We ran HSEsol on a nanosheet of HfZrSeS₃O₂ (+1% in-plane biaxial strain) (remark: doubtful) and found that its E_vac − E_VBM is 6.03 eV. We ran DFT (PBEsol) on a nanosheet of Nb₃SnSe₂S₆ (+6% in-plane biaxial strain) and found that its mean nearest-neighbour distance is 2.526 Å, its distance between the outermost atomic planes is 3.137 Å, its min. Nb–1NN distance is 2.473 Å and its maximum first-shell bond length around niobium is 2.680 Å. We ran PET-OMat-S (machine-learned potential) on Zn₇S₄Se₃ in R3m (biaxially strained by +1.5% in the (0001) plane) and found that its mean atomic volume is 22.1 Å³/atom. When ruthenium is calculated with DFT-LDA (remark: without LO-TO splitting), the top zone-centre optical mode is 277 1/cm. When Pb₃CGe₂ in Cm is calculated with DFT (PBEsol), the mass density is 8.088 g/cm3, the mean nearest-neighbour distance is 2.473 Å, the unit cell dimension a is 18.52 Å, the unit cell dimension b is 4.169 Å, the cell parameter along the c axis is 8.539 Å and the conventional unit-cell parameter β is 104.0 °. When K4OI2 in I4/mmm (+1% biaxial strain in the (100) plane) is calculated with DFT (PBE) (remark: doubtful: the differences between the cells may be largely numerical noise or rounding), the m_e* is 0.35 m0. When rubidium tin bromide in Pm3̄m (biaxially strained by -0.5% in the (111) plane) is calculated with PET-MAD-S 1.6+D3(BJ) (machine-learned potential) (remark: without LO-TO splitting), the top zone-centre optical mode is 74 1/cm. When dinickel germanide in P6₃/mmc (using the Pt₂Ge cell parameters) is calculated with AM05, the magnetic moment per atom is 0.00 μ_B/atom. We ran r2SCAN meta-GGA on Heusler TiCo2Mn in Fm-3m (remark: doubtful) and found that its stiffness matrix element C12 is 121.1 GPa, its stiffness matrix element C44 is 121.9 GPa, its maximum spin magnetic moment on a single atom is 3.347 μ_B, its Hill-averaged Poisson ratio is 0.257, its polycrystalline longitudinal sound velocity is 6.364 km/s and its transverse acoustic velocity v_T in polycrystalline form is 3.641 km/s. Measurements on TiO (Fm-3m) find a volume of 9.11 Å³/atom (diffraction). We ran MACE-MPA-0 (machine-learned potential) on titanium monoxide in Fm3̄m and found that its mean atomic volume is 9.7 Å³/atom. We ran PBE+D3(BJ) on AuSbS₂ in C2/m (at a pressure of 1 GPa) and found that its electronic density of states at the Fermi level N(E_F) is 0.232 states/eV per atom. When CdZn₃S₂Se₂ in P3m1 (biaxially strained by -1.2% in the (0001) plane) is calculated with HSE06@PBE, the theoretical smallest valence-to-conduction band gap at the same k-point is 1.534 eV. When HgMgS₂ in Cm is calculated with DFT (PBE), the mass density is 4.816 g/cm3, the mean nearest-neighbour distance is 2.508 Å, the unit cell dimension a is 15.25 Å, the unit cell dimension b is 4.151 Å, the cell parameter along the c axis is 9.793 Å and the conventional unit-cell parameter β is 105.4 °. As measured, K2NaAlF6 (Fm-3m) has a = 8.119 Å (cubic Fm3m elpasolite, X-ray diffraction) and a density of 2.99 g/cm³ (elpasolite, measured specific gravity). When elpasolite (dipotassium sodium hexafluoroaluminate) is calculated with DFT (PBEsol), the unit cell dimension a is 8.121 Å, the mass density is 3.003 g/cm3, the mean nearest-neighbour distance is 2.073 Å, the min. Na–1NN distance is 2.241 Å and the maximum first-shell bond length around sodium is 2.241 Å. When GeSi2N4 in Pm is calculated with DFT (PBEsol), the mean atomic volume is 11.1 Å³/atom. When ZrPtNi₂Si₄ in Pm (at a pressure of 4 GPa) is calculated with DFT (PBEsol), the unit cell dimension a is 4.781 Å, the unit cell dimension b is 3.596 Å, the cell parameter along the c axis is 6.333 Å, the mass density is 7.907 g/cm3, the mean nearest-neighbour distance is 2.353 Å and the min. Ni–1NN distance is 2.245 Å.